formula, symmetry, system, expt., theory, remark, result
AlCu2Se4Tl, "I-4, tetragonal", -, -, DFT-LDA, -, formation energy -0.4 eV per atom
Ga2InLaPd, "I-4m2, tetragonal", lattice parameters set to LaPdHgGa2 values, -, HSE06 hybrid DFT, -, theoretical band gap 0.0 eV
Ga2Te5, "I4/m, tetragonal", -, "Ga2Te5 (I4/m): smallest direct gap = 1.36 eV (film, optical absorption corrected for scattering)", HSE06 hybrid DFT, -, theoretical band gap 1.6 eV
Au2In3Ir, "P4/mmm, tetragonal", lattice parameters set to Mg3IrAu2 values, -, DFT-LDA, -, density of states within about 0.2 eV of the Fermi level 0.399 states/eV per atom
AgCuFr2S4Ti, "C222, orthorhombic", -, -, HSE06 hybrid DFT, -, volume 28 Å³ per atom
GeO4Sn, "Pmmm, orthorhombic", uniaxial strain ε = +1.5% along [100], -, HSE06 hybrid DFT, -, "theoretical smallest direct gap 2.677 eV; energy relative to the unstrained cell 2.689 meV/atom; uniaxial stress, positive in tension 5.305 GPa"
AlTa2, "P-62m, hexagonal", -, -, EAM (force field), -, volume 18 Å³ per atom
Al2C2TaTi3, "P3m1, trigonal", -, -, r2SCAN meta-GGA, -, density of states within about 0.2 eV of the Fermi level 0.340 states/eV per atom
Au2O4SiZn, "I-4, tetragonal", -, -, SevenNet-l3i5 (machine-learned potential), without LO-TO splitting, highest zone-center phonon 829 cm⁻¹
Cd2RaSb2, "P-3m1, trigonal", external pressure of 4 GPa, -, HISS+SOC, -, volume 31 Å³ per atom
KRbS, "P42/mmc, tetragonal", -, -, evGW0@r²SCAN, -, theoretical band gap 3.9 eV
AsBiMgSn2, "Cmc21, orthorhombic", -, -, DFT (PBEsol), -, volume 26 Å³ per atom
AlLaSn, "P-6m2, hexagonal", -, -, HISS, without LO-TO splitting, highest zone-center phonon 326 cm⁻¹
Bi2PS3Sc6, "C2/m, monoclinic", -, -, DFT-LDA, -, density of states within about 0.4 eV of the Fermi level 0.441 states/eV per atom
Cs2Li4PSb, "Pmm2, orthorhombic", -, -, PBEsol+D3(BJ)+SOC, -, lowest optical phonon at the zone centre (negative if imaginary) 32.82 cm⁻¹
SbTeY2, "C2/m, monoclinic", -, -, HSE06 hybrid DFT, -, density of states within about 0.4 eV of the Fermi level 0.343 states/eV per atom